PBE+D3(BJ) predicts that NaBH8O7 (space group P-1) (+2% biaxial strain in the (001) plane, other dimensions held) has an E(ε) − E(0) of 0.750 meV/atom and a mean biaxial stress (tension positive) of 1.354 GPa.
DFT-PBE predicts that CoZr3Ni2Si3 (space group #156) (-1% biaxial strain in the (0001) plane) has a strain component in the direction normal to (0001) of 1.192 %.
GFN1-xTB (tight binding) gives ordered Ge0.75Si0.25 (space group #156) a mean atomic volume of 24 Å^3/atom.
DFT-PBEsol gives MnCoPt2 (space group Pmmm) (-3.6% uniaxial strain along [100]) a lattice parameter along the a axis of 2.603 angstrom, a lattice parameter b of 3.727 angstrom, a c-axis lattice parameter of 5.387 angstrom, a crystal density of 16.01 g/cm³, an average nearest-neighbor distance of 2.603 angstrom and a shortest center-to-vertex distance in the Co coordination polyhedron of 2.603 angstrom.
PET-OMat-S (machine-learned potential) gives K2Li8NbVO10 (space group #1) (remark: without LO-TO splitting) a highest phonon wavenumber at q = 0 (without LO–TO splitting) of 804 cm^-1.
DFT (LDA) predicts that CFTS (space group #42) (+0.5% uniaxial strain along [100]) has a magnetic moment per atom of 0.2 μB per atom.
DFT-PBE gives ordered Ge0.5Si0.5O2 (space group #5) (+0.8% biaxial strain in the (001) plane) (remark: doubtful) a directionally averaged hole effective mass (harmonic mean) of 3.303 m_e.
DFT-PBE predicts that fcc cobalt (spins alternating (001) planes) has a N(E) within ~0.4 eV of EF of 2.296 states/eV per atom, a largest local magnetic moment (spin contribution) of 0.000 Bohr magnetons, a direction-averaged Drude plasma frequency of 7.852 eV, a ρ × λ (directional average) of 2.817 10⁻¹⁶ Ω m² and a ΔE vs. the FM-initialized calculation of 178.2 meV per Co atom. As measured, Co (P63/mmc) has a plasma energy of 3.97 eV (Drude fit by eye to infrared optical constants) and a product of resistivity and mean free path of 12.2 10⁻¹⁶ Ω m² (film, by Fuchs' model, Fuchs-Sondheimer fit of resistivity against thickness). As measured, Co (cubic close-packed (fcc), nanocrystalline, Fm-3m) has an ordered moment of 1.8 μB (film, 21.6 nm, for Co, 300 K, SQUID magnetometry).
DFT (LDA) predicts that rutile-type silica has a formation energy of -3.3 eV atom⁻¹. When it is measured, the formation enthalpy is -874.4 kJ/mol (stishovite, 298 K).
DFT-PBEsol predicts that VCr2O6 (space group P42/mnm) has a largest local magnetic moment (spin contribution) of 2.207 Bohr magnetons.
DFT (r2SCAN) predicts that ordered Sn0.5Ge2.5N4 (space group #166) (remark: doubtful) has a directionally averaged hole effective mass (harmonic mean) of 0.810 m_e.
DFT-PBE gives CuGeO2 (space group Cmc21) a mean atomic volume of 12 Å^3/atom.
LDA (VWN) gives Cu6GaSi (space group Pmm2) a N(E) within ~0.2 eV of EF of 0.271 states/eV per atom.
rev-vdW-DF2 gives AlB5N6 (space group Amm2) a calculated band gap of 2.3 eV.
DFT-PBEsol gives Re3Fe3Pt2 (space group #38) a mean atomic volume of 13 Å^3/atom.
DFT-PBE gives PdNi3Ge2Si2 (space group #6) (-1.5% biaxial strain in the (010) plane) a lattice parameter along the a axis of 5.340 angstrom, a lattice parameter b of 3.500 angstrom, a c-axis lattice parameter of 5.798 angstrom, a crystal density of 7.417 g/cm³, an average nearest-neighbor distance of 2.345 angstrom and a shortest center-to-vertex distance in the Pd coordination polyhedron of 2.365 angstrom.
DFT-PBEsol predicts that calcite-type ScBO3 (space group R-3c) has a mean atomic volume of 10 Å^3/atom. Experimentally, ScBO3 (R-3c) has a volume of 9.93 Å³/atom (diffraction).
PET-OMAD-S (machine-learned potential) gives Na6Sn2S7 (space group C2/c) (-2.25% biaxial strain in the (100) plane) a mean atomic volume of 24 Å^3/atom. As measured, unstrained Na6Sn2S7 (C2/c) has a volume of 24.72 Å³/atom (diffraction).
rev-vdW-DF2 gives Sc2Ge2Te5 (space group #164) (-4.5% uniaxial strain along [1-100], other dimensions held) an E(ε) − E(0) of 15.64 meV/atom and a uniaxial normal stress (compression negative) of -3.981 GPa.
DFT-PBE gives In2Ag4Cl5Br (space group #156) (-1% biaxial strain in the (10-10) plane) a c-axis lattice parameter of 23.30 angstrom, a crystal density of 3.942 g/cm³, an average nearest-neighbor distance of 2.716 angstrom, a shortest center-to-vertex distance in the Ag coordination polyhedron of 2.596 angstrom, a first-shell Ag bond distance (max.) of 2.701 angstrom and a strain component in the direction normal to (10-10) of 1.386 %.
PET-MAD-S 1.6 (machine-learned potential) predicts that TiNbGe2Si2 (space group #5) (+1% uniaxial strain along [100]) has a mean atomic volume of 15 Å^3/atom.
DFT-PBEsol gives Ca2ZrTiO6 (space group #87) (remark: without LO-TO splitting) a highest phonon wavenumber at q = 0 (without LO–TO splitting) of 821 cm^-1.
DFT (LDA) predicts that BaCaTi2O6 (space group #121) has a mean atomic volume of 12 Å^3/atom.
DFT (r2SCAN) gives CdZnSeTe (space group P3m1) (remark: doubtful: it includes the strain energy of another functional's geometry) a formation energy of -0.6 eV atom⁻¹.